First-principles data

## C18H4Cl4As4S4 (space group P-1)
r²SCAN+D3(BJ) results
a: 7.149 angstrom
cell length b: 8.570 angstrom
unit-cell edge length c: 9.898 angstrom
density: 2.424 g/cm³
mean nearest-neighbour (NN) spacing: 1.455 angstrom
minimum distance from H to its nearest neighbors: 1.082 angstrom

## C10H8N6 (space group P21), at 1.5 GPa
HSE06+D3 results
a: 5.402 angstrom
cell length b: 8.531 angstrom
unit-cell edge length c: 9.943 angstrom
density: 1.543 g/cm³
mean nearest-neighbour (NN) spacing: 1.160 angstrom
minimum distance from H to its nearest neighbors: 1.073 angstrom
experimental value: C10H8N6 (P21): a = 5.541, b = 8.931, c = 10.292 Å (single crystal, 172 K, single-crystal X-ray diffraction, on the paper's own axes)

## La4Zn2Al (space group R-3m)
r²SCAN results
a: 5.253 angstrom
unit-cell edge length c: 25.43 angstrom
density: 5.848 g/cm³
mean nearest-neighbour (NN) spacing: 3.162 angstrom

## Ag2CuSnTe4 (space group Fmm2)
r²SCAN results
a: 8.703 angstrom
cell length b: 8.712 angstrom
unit-cell edge length c: 13.02 angstrom
density: 6.113 g/cm³
mean nearest-neighbour (NN) spacing: 2.644 angstrom

## AsSe2 (space group R-3m)
r²SCAN+D3(BJ) results
a: 3.606 angstrom
unit-cell edge length c: 36.91 angstrom
density: 5.583 g/cm³
mean nearest-neighbour (NN) spacing: 2.603 angstrom

## TiSn2PtS8 (space group Cm)
r²SCAN+rVV10 results
a: 23.68 angstrom
cell length b: 3.575 angstrom
unit-cell edge length c: 6.232 angstrom
density: 4.800 g/cm³
mean nearest-neighbour (NN) spacing: 2.450 angstrom
conventional-cell β: 104.9 °

## TaHf2S4Se2 (space group P3m1)
rev-vdW-DF2 results
a: 3.489 angstrom
unit-cell edge length c: 19.24 angstrom
density: 6.747 g/cm³
mean nearest-neighbour (NN) spacing: 2.576 angstrom

## UPt2In (space group I4/mmm), (001) biaxial strain, ε = +2%
GGA-PBEsol results
a: 4.855 angstrom
unit-cell edge length c: 6.592 angstrom
density: 15.88 g/cm³
mean nearest-neighbour (NN) spacing: 2.934 angstrom
minimum distance from U to its nearest neighbors: 2.934 angstrom
distance from U to its farthest first-shell neighbor: 2.934 angstrom

## FeCo3B4 (space group Pm)
GGA-PBEsol results
a: 3.899 angstrom
cell length b: 3.026 angstrom
unit-cell edge length c: 5.127 angstrom
density: 7.572 g/cm³
mean nearest-neighbour (NN) spacing: 1.952 angstrom
conventional-cell β: 90.24 °

## Mn2RuC6N6 (space group P-31m)
GGA-PBEsol results
a: 5.896 angstrom
unit-cell edge length c: 6.785 angstrom
density: 2.983 g/cm³
mean nearest-neighbour (NN) spacing: 1.374 angstrom

## Sn3PbO8 (space group Pm), (001) biaxial strain, ε = -1%
r²SCAN results
a: 5.387 angstrom
cell length b: 3.342 angstrom
unit-cell edge length c: 8.047 angstrom
density: 7.924 g/cm³
mean nearest-neighbour (NN) spacing: 2.109 angstrom
minimum distance from Sn to its nearest neighbors: 2.065 angstrom

## Nb2Mo5 (space group C2/m), (001) biaxial strain, ε = -3%
r²SCAN results
a: 9.803 angstrom
cell length b: 3.094 angstrom
unit-cell edge length c: 7.312 angstrom
density: 10.07 g/cm³
mean nearest-neighbour (NN) spacing: 2.680 angstrom
minimum distance from Mo to its nearest neighbors: 2.651 angstrom